{"formula": "K₂MgZrSe₃S", "sg": "No. 12", "case": "C2/m configuration, 50% heteroatomic pairs", "xc": "r2SCAN", "atomic volume [A^3/atom]": 25.5}
{"formula": "Li₂HgSiS₃Se", "sg": "No. 8", "xc": "PBEsol", "average of the 4 shortest interatomic distances from the Li site [angstrom]": 2.421}
{"formula": "Ti2V2C3", "sg": "R3m", "case": "at 6 GPa", "xc": "r2SCAN", "unit-cell edge length a [angstrom]": 2.983, "c lattice constant [angstrom]": 28.23, "density [g cm⁻³]": 5.348, "mean nearest-neighbour distance [angstrom]": 2.041, "minimum distance from C to its nearest neighbors [angstrom]": 1.967, "maximum first-shell bond length around carbon [angstrom]": 2.222}
{"formula": "Sc₆Ru₄FeCo", "sg": "No. 123", "xc": "HSE06", "calculated energy band gap [eV]": 0.00}
{"formula": "ZrCr₂Se₈", "sg": "No. 164", "case": "in the unit cell of ZrMo₂Se₈", "xc": "r²SCAN+D3(BJ)", "mean nearest-neighbour distance [angstrom]": 2.236, "average of the 4 shortest interatomic distances from the Cr site [angstrom]": 2.209}
{"formula": "Cs₂RbCoO₆", "sg": "No. 225", "xc": "r2SCAN", "remark": "doubtful", "atomic volume [A^3/atom]": 19.1}
{"formula": "UGa₃", "sg": "No. 221", "measured": "volume = 19.16 Å³/atom (diffraction)", "xc": "MACE-MPA-0 (machine-learned potential)", "atomic volume [A^3/atom]": 19.7}
{"formula": "CBrAs", "sg": "No. 160", "case": "(0001) in-plane biaxial strain of -1.5%, no out-of-plane cell relaxation", "xc": "LDA", "remark": "doubtful", "electron effective mass [m0]": 0.75}
{"formula": "GaAlP₂", "sg": "No. 115", "case": "at 2 GPa", "xc": "SCAN", "atomic volume [A^3/atom]": 19.9}
{"formula": "BiSeCl", "sg": "No. 11", "xc": "LDA (VWN)", "calculated smallest direct gap [eV]": 1.487}
{"formula": "alpha-B2O3", "sg": "P3121", "case": "+3% uniaxial strain along [0001]", "xc": "r2SCAN", "energy difference ΔE with respect to the unstrained lattice [meV/atom]": 0.808, "longitudinal stress in uniaxial tension (+) or compression (−) [GPa]": 1.500}
{"formula": "Sc₈Sn₄TeSe₃", "sg": "No. 166", "xc": "PBEsol", "lowest zone-center optical phonon frequency (negative if imaginary) [cm⁻¹]": 44.14}
{"formula": "MnPb4", "sg": "Fmmm", "case": "-1% biaxial strain in the (001) plane", "xc": "r2SCAN", "remark": "not the ground state", "magnetization M [Bohr magnetons per atom]": 0.00}
{"formula": "RaCrS2", "sg": "P4/nmm", "case": "spins alternating (110) planes", "xc": "LDA", "max. atomic spin moment ms [Bohr magnetons]": 3.196}
{"formula": "zinc blende CdS", "sg": "No. 216", "case": "[110]–[001] shear strain: +1.5%", "measured": "unstrained CdS (phase not stated): hole mass = 0.8 m_e (weighted average); unstrained CdS (sphalerite, F-43m): band gap = 2.4 eV", "xc": "HSE06", "calculated smallest direct gap [eV]": 2.066, "reciprocal of the direction-averaged inverse hole effective mass [m0]": 0.369, "energy difference ΔE with respect to the unstrained lattice [meV/atom]": 0.507, "shear stress τ [GPa]": 0.416}
{"formula": "CoNi3Al2", "sg": "P4mm", "xc": "PBEsol", "magnetization M [Bohr magnetons per atom]": 0.10}